Calculated properties

compound & symmetry & system & method & remark & result & experiment \\
\hline
MgZn3Si4N8 & P1 & - & DFT-r2SCAN & - & hole eff. mass (directional harmonic avg.) 1.165 m_0 & - \\
ordered ZnGe₀.₅Sn₀.₂₅Si₀.₂₅N₂ & No. 1 & - & MACE-MPA-0 (machine-learned potential) & - & atomic volume 12.0 Å^3/atom & - \\
PbSn2O3 & Pmmn & sheet, 1 layer & DFT (LDA) & - & cleaving energy 0.48 J m-2 & - \\
LaFe4Sb12 & Im-3 & Ru substituting for Fe, 12.5% Ru & DFT-PBEsol & doubtful & electronic density of states near the Fermi level (within about 0.4 eV) 0.353 states/eV per atom; spin polarization around the Fermi energy -31.76 % & - \\
NY & No. 225 & (001)-oriented surface, slab thickness = 9.6 Å & DFT (LDA) & - & average nearest-neighbor distance 2.305 angstrom; film thickness t from the outermost nuclear positions 7.103 angstrom; minimum distance between any two atoms 2.294 angstrom & - \\
BPS₄ & No. 82 & (100)-oriented surface, slab thickness = 5.3 Å & DFT-PBEsol & - & theoretical bandgap energy 2.19 eV & bulk BPS4 (alloy, Ibam): band gap 3.3 eV (UV-vis-NIR spectroscopy) \\
S₂Se₃TeZn₆ & No. 156 & Sb_Se center (site 1 of 3), 1 in every 9 substituted & PBEsol+D3(BJ) & doubtful & net spin magnetisation per cell 0.132 μ_B; largest single-site spin moment (m_max) 0.024 μ_B & - \\
BCMg & No. 187 & (11-20)-oriented surface, slab thickness = 7.1 Å & DFT-PBEsol & - & average nearest-neighbor distance 1.860 angstrom; film thickness t from the outermost nuclear positions 6.856 angstrom; minimum distance between any two atoms 1.535 angstrom & - \\
Fe4Co3Pt & P4/mmm & - & PET-OMat-S (machine-learned potential) & - & atomic volume 12.2 Å^3/atom & - \\
3R-MoS2 & R3m & sheet, 2 layers & r2SCAN+D3(BJ) & doubtful & ionization energy 5.65 eV & MoS2 (2H monolayer, P63/mmc): ionisation energy 6.02 eV (monolayer, UPS) \\
O₂Ti & No. 62 & (010)-oriented surface, slab thickness = 7.5 Å & DFT-PBEsol & - & CBM depth below vacuum 4.56 eV & O2Ti (rutile, P42/mnm): electron affinity 4 eV (single crystal, derived from Au barrier height, assuming effective mass 9 m0, Au Schottky barrier) \\
Al₃N₇Sc₄ & No. 71 & C_N center (next to 6 Al), doped with 14.3% carbon & DFT-PBEsol & - & a 3.024 angstrom; lattice parameter b 4.403 angstrom; lattice parameter c 21.48 angstrom; average bond length at the dopant site (6 nearest neighbors) 2.159 angstrom; relative change in volume per atom 2.054 % & - \\